At the SCAN+rVV10 level, a sheet of LaGeI in P-3m1 (1 layer) (remark: doubtful) shows a vacuum work function of 4.2 eV.

According to vdW-DF-C09, La$_{3}$RuSn(010) surface in P2$_{1}$/m, monoclinic (7.2 Å film) has a vacuum work function of 1.7 eV.

According to DFT-PBEsol, the (10-10) surface of Ti2TaC2N in P-3m1 (5.3 Å film) has a vacuum work function of 4.1 eV.

According to HSEsol, Ba$_{2}$Au$_{2}$Sn(100) surface in Immm, orthorhombic (9.5 Å film) has a vacuum work function of 2.8 eV.

According to BEEF-vdW, CaMg$_{2}$Zn$_{9}$(100) surface in C2/m, monoclinic (4.2 Å film) has a vacuum work function of 4.2 eV.

At the N12 level, the (110) surface of Zr5VRu4 in P4/mmm (9.1 Å film) (remark: doubtful) shows a vacuum work function of 3.8 eV.

At the DFT-PBEsol level, ZrCuSi(001) surface in Pnma, orthorhombic (10.8 Å film) shows a vacuum work function of 3.5 eV.

At the DFT (LDA) level, the (010) surface of Ag2InSe2S in Cc (18.7 Å film) shows a vacuum work function of 5.9 eV.

At the hybrid DFT (HSE06) level, the (100) surface of TiTaMo4 in Cmmm (4.4 Å film) shows a vacuum work function of 4.5 eV.

According to DFT-PBEsol, a (10-10) film of KCoCl$_{3}$ (about 12 Å thick (on the ordered crystal's own axes), with Rb for the outermost K) has a vacuum work function of 4.4 eV.

At the DFT-PBEsol level, HfTaNiSi$_{2}$(010) surface in C2/m, monoclinic (3.8 Å film) shows a vacuum work function of 4.5 eV.

According to hybrid DFT (HSE06), BaSn$_{2}$Ge$_{2}$(100) surface in I4/mmm, tetragonal (9.8 Å film) has a vacuum work function of 3.5 eV.

At the rMS-RPBEl level, Li$_{3}$NdBi$_{2}$(10$\bar{1}$0) surface in P$\bar{3}$m1, trigonal (4.0 Å film) shows a vacuum work function of 3.0 eV.

According to mBEEF, the (100) surface of Ta3Pd in Cmmm (5.2 Å film) has a vacuum work function of 3.9 eV.

According to hybrid DFT (HSE06), NbV$_{2}$C(010) surface in Cmcm, orthorhombic (8.8 Å film) has a vacuum work function of 3.9 eV.

At the PBEsol+D3 level, the (100) surface of SnSi4C in Imm2 (7.1 Å film) shows a vacuum work function of 4.9 eV.

According to hybrid DFT (HSE06), a (110) film of MnNi$_{3}$Ga (about 8 Å thick (on the ordered crystal's own axes), with Pd for the outermost Ni) (remark: doubtful) has a vacuum work function of 4.4 eV.

At the r²SCAN+SOC level, Pt$_{6}$Ag$_{5}$(100) surface in C2/m, monoclinic (22.1 Å film) shows a vacuum work function of 5.2 eV.

At the DFT-PBEsol level, NiCuAl$_{2}$(110) surface in Fm$\bar{3}$m, cubic (6.2 Å film) shows a vacuum work function of 4.7 eV.

According to r²SCAN+D3(BJ)+SOC, La$_{2}$PdAgGe$_{2}$(11$\bar{2}$0) surface in P$\bar{6}$m2, hexagonal (8.8 Å film) has a vacuum work function of 3.9 eV.

At the DFT (r2SCAN) level, the (010) surface of RbCo3O6 in C2/m (16.8 Å film) shows a vacuum work function of 5.6 eV.

At the hybrid DFT (HSE06) level, LuZnSn$_{2}$(100) surface in P4/nmm, tetragonal (6.4 Å film) shows a vacuum work function of 4.3 eV.

According to TM, Ga(010) surface in Cmcm, orthorhombic (16.0 Å film) has a vacuum work function of 4.4 eV. Measurements on Ga (Cmce) find a work function of 4.2 eV.

At the DFT (LDA) level, the (100) surface of Nb2Al3 in C2/m (3.5 Å film) shows a vacuum work function of 3.8 eV.